DFT results

Q: What does GGA-PBEsol give for CsYSnCl6 (space group No. 149) ((0001) plane strained biaxially by -2.25%, remaining dimensions unchanged)?
A: The energy relative to the unstrained structure is 5.080 meV per atom and the average in-plane stress (tensile positive) is -1.034 GPa.

Q: What does HSE give for ordered Pd2In0.5Ga0.5Al2 (space group No. 12)?
A: The N(E) within ~0.4 eV of EF is 0.216 states/eV per atom.

Task: estimate the PET-OMAD-S (machine-learned potential) result for MgPb3Sn2Se6 (space group P3m1) (+1.8% shear strain between [11-20] and [1-100]).
Answer: energy relative to the unstrained structure 0.669 meV per atom and shear component of the stress tensor 0.444 GPa

Q: What does vdW-DF2 give for RbLi2As (space group No. 166)?
A: The minimum optical phonon frequency ω_min at the Γ point (imaginary modes negative) is 41.07 cm⁻¹.

Q: What does MGGAC give for Sc3In3GaN7 (space group R3m)?
A: The calculated VBM–CBM gap is 1.35 eV.

Q: What does rev-vdW-DF2 give for TiMoS2Te2 (space group No. 156) (shear strain of +4.5% between the [11-20] and [0001] directions)?
A: The N(E) within ~0.2 eV of EF is 0.373 states/eV per atom.

Measurements on LiSi (I41/a) find a volume of 15.70 Å³/atom (293 K, diffraction).
Task: estimate the rev-vdW-DF2 result for LiSi (space group P3m1).
Answer: cell volume per atom 17.1 Å³ per atom

Q: What does optB88-vdW give for PdGeS2Se (space group No. 12)?
A: The electron band mass is 0.38 m_e.

Q: What does rVV10 give for CaBi2O4 (space group No. 166)?
A: The cell volume per atom is 18.9 Å³ per atom.

Q: What does rMS-RPBEl give for CaMgInZn2 (space group F222)?
A: The calculated VBM–CBM gap is 0.00 eV.

Task: estimate the B3LYP result for ordered GaP0.4As0.4Sb0.2 (space group No. 44).
Answer: calculated VBM–CBM gap 1.53 eV

Task: estimate the HSE06+D3(BJ) result for PdGeSe4 (space group P2/m).
Answer: N(E) within ~0.2 eV of EF 0.071 states/eV per atom, polycrystalline shear modulus in the Voigt-Reuss-Hill approximation 28.37 GPa, E_VRH 70.12 GPa and Poisson's ratio νH in the Hill approximation 0.236